MgCdZn2Se4 (space group R3m, rhombohedral)
functional: DSH
computed energy band gap: 2.72 eV

GaAl2N3 (space group I4/mmm, tetragonal), -2.4% isotropic strain within the (001) plane
functional: ωB97X
computed energy band gap: 8.89 eV
expt.: GaAl2N3 (alloy, P63mc): band gap 4.87 eV (film, optical transmittance and reflectance)

ScSbSeTe2 (space group C2/m, monoclinic)
functional: HSE06+D3(BJ)
computed energy band gap: 0.98 eV

ZrW2S5Se (space group Cm, monoclinic), +1.5% isotropic strain within the (001) plane
functional: HSE
computed energy band gap: 0.00 eV

TeAsI (space group P2_1/m, monoclinic)
functional: DD-PBE0
computed energy band gap: 1.21 eV

BeCuGaSe3 (space group Cm, monoclinic)
functional: revPBE0+SOC
computed energy band gap: 2.44 eV

CaZn3O4 (space group P-4m2, tetragonal)
functional: PBE0
computed energy band gap: 3.52 eV

MgCd2S2Se (space group Imm2, orthorhombic), pressure: 3 GPa
functional: MN12-SX
computed energy band gap: 2.47 eV